Computed values

crystal & symmetry & system & functional & result & lab value \\
\hline
potassium zirconate & Pnma & - & r2SCAN+rVV10 & magnetic moment 0.00 μB per atom & - \\
CaYAl4 & F-43m & start: r²SCAN & G0W0@r2SCAN & quasiparticle weight Z at the Fermi level by G0W0 from r2SCAN 0.72; narrowing of the bands at the Fermi level by G0W0 from r2SCAN 0.00 %; occupied bandwidth by G0W0 from r2SCAN 9.24 eV & - \\
HgCd2Te3 & Cc & (010) surface, against: CdTe & band alignment in G0W0 (on r2SCAN's bands) & ionisation energy by G0W0 6.06 eV; electron affinity by G0W0 5.02 eV; barrier for electrons from CdTe by G0W0 -0.53 eV; barrier for holes from CdTe by G0W0 -0.23 eV; limiting barrier from CdTe by G0W0 -0.53 eV & - \\
Hf4BN2 & Cmcm & - & PBEsol & bulk modulus 222 GPa & - \\
Fe3Ni2N & P4132 & - & r2SCAN & density 8.10 g/cm³; energy above competing phases 48 meV/atom; cohesive energy 4.75 eV/atom; states at Fermi level 0.82 per eV per atom & - \\
silver indium telluride & I-42d & - & HSEsol & volume 32.8 Å³ per atom & volume = 33.02 Å³/atom (diffraction) \\
Hf5IrSb2 & I4/mcm & - & r2SCAN, harmonic & lowest optical phonon at Γ (negative if imaginary) by r2SCAN -50 cm⁻¹; highest phonon at Γ without the LO shift by r2SCAN 216 cm⁻¹; lowest phonon among the waves that double the cell (negative if imaginary) by r2SCAN -38 cm⁻¹; most imaginary phonon (negative, or 0 if there is none) by r2SCAN -50 cm⁻¹; top of the phonon spectrum by r2SCAN 216 cm⁻¹ & - \\
Sc2CoIr5B2 & P4/mbm & spin polarization neglected & r2SCAN & density 14.41 g/cm³; cohesive energy 6.74 eV/atom; states at Fermi level 0.673 per eV per atom & - \\
Fe4RhGa2 & R-3m & - & r2SCAN & shear modulus 72 GPa; Young's modulus 188 GPa & - \\
AgIn5S8 & F-43m & - & r2SCAN+rVV10 & density 4.90 g/cm³; energy above competing phases -21 meV/atom; cohesive energy 3.64 eV/atom & Ag0.5In2.5S4 (alloy, spinel, Fd-3m): density = 4.92 g/cm³ (X-ray density) \\
ScRuH3 & Pm-3m & - & r2SCAN+rVV10 & calculated band gap 0.00 eV & - \\
Sr6HfO8 & Fm-3m & - & HSE06 & electronic permittivity 3.21; lowest optical vibration at Γ 69 cm⁻¹; highest vibration at Γ, with the longitudinal shift 589 cm⁻¹ & - \\
pyrochlore cadmium pyroniobate & - & - & HSE06 & calculated least direct gap 4.01 eV; calculated band gap with spin-orbit coupling 3.54 eV & - \\
Ti3IrN & Imma & - & r2SCAN & formation energy -1.31 eV per atom & - \\
PrPt4In & F-43m & - & r2SCAN & density 15.23 g/cm³; energy above competing phases -9 meV/atom; states at Fermi level 0.53 per eV per atom & - \\
ZrNi4As2(211) slab & P42/mnm & - & the study of adsorption in BEEF-vdW (on RPBE's structures) & spread of the adsorption energy of N over BEEF-vdW's ensemble 0.24 eV & - \\